Computed values

1. ecandrewsite (zinc metatitanate): HSE06 a-axis length 5.067 Å, lattice parameter c 13.91 Å; vs measured: a = 5.077, c = 13.92 Å (ecandrewsite (ilmenite type), powder)
2. In4Sn3O12 in P1, Ga substituting for In (site 3 of 4), 1 in 8: HSE06 a-axis length 6.107 Å, b-axis length 6.195 Å, lattice parameter c 6.263 Å, average distance from the dopant site to its 6 nearest neighbors 2.044 Å, relative change in volume per atom -1.554 %
3. As2Mg2Zn in P3m1, point defect Ga_Zn, 1-in-6 replacement: r²SCAN a-axis length 4.160 Å, lattice parameter c 6.732 Å, average distance from the dopant site to its 7 nearest neighbors 2.782 Å, relative change in volume per atom 1.096 %
4. HfMn4V in F-43m: r²SCAN (remark: doubtful) a-axis length 6.910 Å
5. ZrRhAs in Pnma, Cu substituting for Rh, 12.5% Cu: r²SCAN a-axis length 6.634 Å, b-axis length 3.928 Å, lattice parameter c 7.586 Å, average distance from the dopant site to its 12 nearest neighbors 2.841 Å, relative change in volume per atom -0.204 %
6. Co in P6/mmm: GGA-PBEsol a-axis length 3.903 Å, lattice parameter c 2.401 Å, ρ_calc 9.270 g/cm³, mean NN distance 2.303 Å, shortest interatomic distance d_min 2.253 Å; vs measured: Co (hexagonal, P63/mmc): density 8.8 g/cm³ (293 K)
7. chalcopyrite CuAlSe2 in I-42d, Nb substituting for Cu, 1 in 10: r²SCAN a-axis length 5.656 Å, lattice parameter c 10.98 Å, average distance from the dopant site to its 4 nearest neighbors 2.627 Å, relative change in volume per atom 1.631 %
8. CoIr8 in I4/mmm: GGA-PBEsol a-axis length 8.049 Å, lattice parameter c 3.795 Å, ρ_calc 21.57 g/cm³, mean NN distance 2.667 Å, shortest interatomic distance d_min 2.663 Å
9. GaNbZr in I4/mmm: r²SCAN a-axis length 3.857 Å, lattice parameter c 15.23 Å, ρ_calc 7.442 g/cm³, mean NN distance 2.781 Å, shortest interatomic distance d_min 2.727 Å
10. C3Cr2N5Ti6 in P1: GGA-PBEsol a-axis length 2.975 Å, b-axis length 6.633 Å, lattice parameter c 7.849 Å
11. Cd4Se3Te in P3m1, point defect P_Se (site 1 of 6), 1-in-18 replacement: r²SCAN a-axis length 4.394 Å, lattice parameter c 28.90 Å, average distance from the dopant site to its 4 nearest neighbors 2.516 Å, relative change in volume per atom -0.600 %
12. TiMnGa4 in P4/mmm, Hf substituting for Ti, 1 in 4: r²SCAN a-axis length 4.391 Å, lattice parameter c 5.394 Å, average distance from the dopant site to its 10 nearest neighbors 2.691 Å, relative change in volume per atom 2.043 %
13. B4Ti3 in Immm: r²SCAN a-axis length 3.032 Å, b-axis length 3.257 Å, lattice parameter c 13.72 Å; vs measured: a = 3.259, b = 13.73, c = 3.032 Å (powder X-ray diffraction, on the paper's own axes)
14. Cl10K4OW2 in Fmmm: r²SCAN a-axis length 9.960 Å, b-axis length 9.962 Å, lattice parameter c 17.82 Å
15. 3R β-CCuNS in R3m, point defect Ru_Cu, 1-in-8 replacement: r²SCAN a-axis length 3.810 Å, lattice parameter c 16.43 Å, mean dopant–nearest-neighbour distance 2.035 Å, relative change in volume per atom 1.456 %
16. GeN2Sn in Ima2: GGA-PBEsol a-axis length 5.629 Å, b-axis length 7.695 Å, lattice parameter c 5.092 Å